Task: estimate the B3LYP result for Si at the Ga position (next to 4 As) in AlGa2PAs2 in P3m1, no. 156 (25% Si).
Answer: calculated E_gap (HOMO-LUMO) 0.000 eV

Q: What does PET-OMat-S (machine-learned potential) give for Hf5CP2N2 in Cm, no. 8?
A: The isotropic aggregate VS is 3.001 km/s and the ΘD (elastic) is 407.5 K.

Task: estimate the DFT-PBEsol result for the (11-20) surface of rhombohedral Sb in R-3m (19.5 Å film).
Answer: workfunction 4.41 eV
In the lab, Sb (rhombohedral, R-3m) shows a work function of 4.55 eV.

Task: estimate the DFT-PBEsol result for Ni substituting for Si (next to 3 Co, 6 Ru and 2 Si) in RuCoSi in P-62m (1 in 9).
Answer: lattice constant a 6.746 Å, c-axis length 2.718 Å, doped-site bond distance d_avg, averaged over the 11 nearest neighbours 2.458 Å and ΔV_atom/V_atom -0.770 %

Task: estimate the DFT-PBEsol result for the (100) surface of AgCuS in Cmcm (3.9 Å film).
Answer: CBM depth below vacuum 3.05 eV

Task: estimate the r2SCAN+D3(BJ) result for P at the O position in montroydite (mercury monoxide) in Pnma, no. 62 (1 in 16).
Answer: lattice constant a 6.709 Å, b-axis length 5.516 Å, c-axis length 3.611 Å, doped-site bond distance d_avg, averaged over the 2 nearest neighbours 2.333 Å and ΔV_atom/V_atom 2.780 %

Task: estimate the DFT-PBE result for a neutral vacancy on the Hf sublattice (site 2 of 2) in W3ZrHf2N6 in P-6, no. 174 (36-atom cell).
Answer: electronic density of states near the Fermi level (within about 0.4 eV) 0.246 states/eV per atom

Task: estimate the DFT (r2SCAN) result for millerite (nickel sulphide) in R3m, no. 160.
Answer: V/N 13.6 Å^3/atom
Measurements on NiS (R3m) find a volume of 13.96 Å³/atom (diffraction).

Task: estimate the DFT (LDA) result for the NiPdFe (010) surface in Imm2, no. 44 (5.3 Å film).
Answer: workfunction 4.92 eV

Q: What does DFT-PBEsol give for a neutral vacancy on the Zr sublattice in TaZr2C3 in P-3m1, no. 164 (24-atom cell, from the pure elements)?
A: The formation energy is 8.13 eV.

Q: What does MACE-MPA-0 (machine-learned potential) give for In4Al2B2Sb3As5 in Amm2?
A: The V/N is 25.8 Å^3/atom.

Q: What does DFT-PBEsol give for the (001) surface of Na3PS4 in I-43m (17.3 Å film)?
A: The calculated direct gap Eg,dir is 2.268 eV.
Experiment gives bulk Na3PS4 (P-421c) a band gap of 4.05 eV (powder, UV-vis diffuse reflectance).

Q: What does HSE06@PBE give for the zinc silicon nitride (11-20) surface in R3m, no. 160 (4.6 Å film)?
A: The calculated direct gap Eg,dir is 2.698 eV.

Task: estimate the DFT-PBE result for the (11-20) surface of ZnGeN2 in R3m (9.7 Å film).
Answer: CBM depth below vacuum 5.05 eV

Task: estimate the DFT (r2SCAN) result for a neutral O vacancy (site 1 of 6) in MgCd2Zn3O6 in Cm (36-atom cell).
Answer: mean radial displacement of the defect's first coordination shell (positive outward) -0.156 Å and maximum host-atom displacement 0.333 Å

Task: estimate the PET-OMat-S (machine-learned potential) result for NaAg2In3S6 in C2/m.
Answer: formation enthalpy -0.53 eV atom⁻¹